When Ag2Cd2I3Cl3 [Cm] is calculated with PBEsol+D3(BJ), the theoretical band gap is 0.95 eV.
When Cl$_4$CsK$_2$Tl [P2/m] (+2.4% biaxial strain in the (001) plane) is calculated with DFT (r2SCAN), the d$_{max}$ from Tl to its first coordination shell is 3.310 angstrom and the out-of-plane strain normal to (001) is -2.920 %.
We ran hybrid DFT (HSE06) on ZrTa3Ge2 [I4mm] and found that its theoretical band gap is 0.00 eV.
We ran WC on CdHfN$_2$ [R$\bar{3}$m] (-1.6% biaxial strain in the (0001) plane) and found that its theoretical E$_g$ (direct) is 1.988 eV.
When Al3PAs2 [P3m1] (+2% uniaxial strain along [1-100]) is calculated with DSH, the theoretical band gap is 2.12 eV.
We ran PET-OMat-S (machine-learned potential) on Mn2NiSn [F-43m] (remark: not the ground state) and found that its minimum optical phonon frequency ω$_{min}$ at the Γ point (imaginary modes negative) is 161.0 cm-1.
When Sr2SbBr [R-3m] is calculated with PET-OMAD-S (machine-learned potential), the incompressibility is 25 GPa.
We ran SevenNet-l3i5 (machine-learned potential) on CsZnScF6 [P312] and found that its elastic constant C$_{44}$ is 9.09 GPa, its Poisson's ratio (Hill) is 0.327, its aggregate compressional wave velocity V$_P$ is 3.590 km/s, its S-wave velocity of the polycrystalline material is 1.822 km/s and its Θ$_D$ (elastic) is 225.7 K.
We ran DFT-PBEsol on Nb2Ni [I4/mcm] and found that its incompressibility is 208 GPa.
We ran OFR2 on CCoMgNi$_2$ [P4/mmm] and found that its near-Fermi-level density of states (DOS, window half-width ≈ 0.2 eV) is 0.672 states/eV per atom.
We ran DFT (LDA) on CoGa$_4$Ge$_4$Ni$_3$ [I$\bar{4}$2m] (-1.2% uniaxial strain along [110]) and found that its near-Fermi-level density of states (DOS, window half-width ≈ 0.4 eV) is 0.495 states/eV per atom.
When AlTiW$_2$ [P4$_2$/mmc] is calculated with DFT (r2SCAN), the theoretical band gap is 0.00 eV.
We ran MS0 on Dy2CN2O2 [P-3m1] and found that its theoretical band gap is 0.00 eV.
We ran PET-OMAD-S (machine-learned potential) on F$_6$InLiRb$_2$ [Fm$\bar{3}$m] and found that its cell volume per atom is 14.8 Å^3/atom.
When CuMgPdZr [F$\bar{4}$3m] is calculated with hybrid DFT (HSE06) (remark: doubtful: it includes the strain energy of another functional's geometry), the ΔH$_f$ is -0.47 eV per atom.
When Ga3In2As4Sb [Imm2] is calculated with PET-MAD-S 1.6 (machine-learned potential), the minimum optical phonon frequency ω$_{min}$ at the Γ point (imaginary modes negative) is 43.01 cm-1.
When C$_4$HfSi$_3$ [P$\bar{4}$m2] is calculated with GLLB-SC (remark: doubtful), the reciprocal of the direction-averaged inverse hole effective mass is 0.750 m_e.
When SSe$_2$TeZn$_4$ [I$\bar{4}$2m] (-2% uniaxial strain along [001]) is calculated with DFT (r2SCAN), the cell volume per atom is 23.1 Å^3/atom.
We ran DSH on brownmillerite Sr2In2O5 [Ima2] (+1.6% uniaxial strain along [100], other dimensions held) and found that its theoretical E$_g$ (direct) is 3.518 eV.
We ran mBJ on CdNaPS$_4$ [I$\bar{4}$] and found that its electron band mass is 3.17 m_e.
When AlCZr [P4/nmm] is calculated with DFT-PBEsol, the near-Fermi-level density of states (DOS, window half-width ≈ 0.2 eV) is 0.327 states/eV per atom, the unscreened plasma energy averaged over polarisation directions is 5.920 eV, the basal-plane Drude plasma energy ħω_p is 6.373 eV, the intraband plasma frequency ω$_p$ (E ∥ c) is 4.888 eV, the product of resistivity and electron mean free path, averaged over directions is 11.13 10⁻¹⁶ Ω m² and the ρλ figure of merit for basal-plane transport is 9.796 10⁻¹⁶ Ω m².
We ran DFT (r2SCAN) on AgRu$_2$ [P$\bar{6}$m2] and found that its net magnetic moment μ is 0.19 μB per atom.
We ran DFT-PBEsol on LiNbRhTl [F$\bar{4}$3m] (remark: doubtful) and found that its average ε$_∞$ is 27.49 and its polarization-averaged long-wavelength refractive index is 5.243.
We ran WC on Au$_4$Pt$_2$Rh$_3$ [Fmm2] (remark: doubtful: it includes the strain energy of another functional's geometry) and found that its enthalpy of mixing ΔH$_{mix}$ from the I4/mmm end members Pt$_5$Au$_4$ and Rh$_5$Au$_4$ is 6.301 meV per atom.
When AsBa$_4$BrClRh [P2/m] (+2% uniaxial strain along [010]) is calculated with DFT (r2SCAN), the minimum optical phonon frequency ω$_{min}$ at the Γ point (imaginary modes negative) is 23.99 cm-1.
When C$_2$CsCu [P4/mmm] is calculated with AFQMC, the atomisation energy per atom is 4.664 eV per atom.
When MgSn$_5$Te$_6$ [C2/m] is calculated with DFT-PBEsol, the incompressibility is 47 GPa.
When Co$_2$FeGa$_4$ [I4/mmm] is calculated with BEEF-vdW, the ΔH$_f$ is -0.17 eV per atom.
We ran HISS on LiNbO2 [P63/mmc] (+2% biaxial strain in the (10-10) plane, other dimensions held) and found that its theoretical E$_g$ (direct) is 2.552 eV, its energy difference ΔE with respect to the unstrained lattice is 9.337 meV per atom and its average in-plane normal stress (+ tensile, − compressive) is 7.656 GPa.
We ran DFT-PBEsol on Ge$_3$SnV$_4$ [R3m] and found that its near-Fermi-level density of states (DOS, window half-width ≈ 0.2 eV) is 0.925 states/eV per atom.
When Ag$_2$CdGeS$_4$ [I$\bar{4}$2m] is calculated with B3LYP, the theoretical E$_g$ (direct) is 1.944 eV. Experiment gives Ag2CdGeS4 (Pna21) a band gap of 2.32 eV (UV/vis/NIR diffuse reflectance).
When Cd$_2$S$_4$Si [I$\bar{4}$2m] is calculated with DD-r2SCANH, the theoretical band gap is 3.90 eV.